DFT results

| compound | symmetry | theory | average volume per atom [Å³ per atom] | measured |
|---|---|---|---|---|
| SbTiO3 | R3m | GGA-PBEsol | 12.9 | - |
| W₆CoIr | Pm-3, no. 200 | PET-OMat-S (machine-learned potential) | 15.4 | - |
| alpha-cristobalite SiO2 | P41212 | rigid-ion Morse (force field) | 13.3 | volume 14.27 Å³/atom (296 K, diffraction) |
| face-centered cubic platinum | - | r²SCAN | 15.3 | volume 15.08 Å³/atom (diffraction) |